Simulation summary

3R-MoS₂ (R3m, rhombohedral), ε_biax = +1.5% in the (0001) plane | DFT (LDA) (remark: without LO-TO splitting) | highest Γ-point phonon frequency 463 cm⁻¹ [measured: unstrained MoS2 (P63/mmc): highest zone-centre phonon 470 cm⁻¹ (300 K, infrared reflectivity)]
tetragonal FLaO (P4/nmm, tetragonal) | DFT-PBEsol | calculated bandgap 4.30 eV
AlCl₃ (C2/m, monoclinic), uniaxial strain ε = -1% along [010] | PBE+D3(BJ) (remark: without LO-TO splitting) | highest Γ-point phonon frequency 444 cm⁻¹
HfO₃Pb (Amm2, orthorhombic) | DFT-r2SCAN | maximum distance from O to its first-shell neighbors 2.157 Å
CoNiO2 (P2/m) | DFT-PBEsol | maximum local spin moment 2.370 μ_B
CdHgS₄Zn₂ (P3m1, trigonal) | PBEsol0 | calculated bandgap 2.18 eV
AgGaO₂ (P3m1, trigonal) | MACE-MPA-0 (machine-learned potential) (remark: without LO-TO splitting) | highest Γ-point phonon frequency 713 cm⁻¹ [measured: AgGaO2 (3-layer polytype, R-3m): highest zone-centre phonon 674 cm⁻¹ (powder, Raman)]
ordered Hf₀.₇₅Zr₀.₂₅N (C2/m, monoclinic) | DFT-r2SCAN | mean atomic volume 11.6 Å³ per atom
F₇K₂Ni₂Rb (I4/mmm, tetragonal) | PBE+U | maximum local spin moment 1.830 μ_B
FeCoB2 (I-4m2) | PET-OMat-S (machine-learned potential) | ΔEf -0.37 eV per atom
TaVMo2P4 (Pmm2) | PET-OMat-S (machine-learned potential) | mean atomic volume 14.6 Å³ per atom
Al₅AsInSb₅ (Cm, monoclinic) | DFT-PBE | hole eff. mass (directional harmonic avg.) 0.129 m₀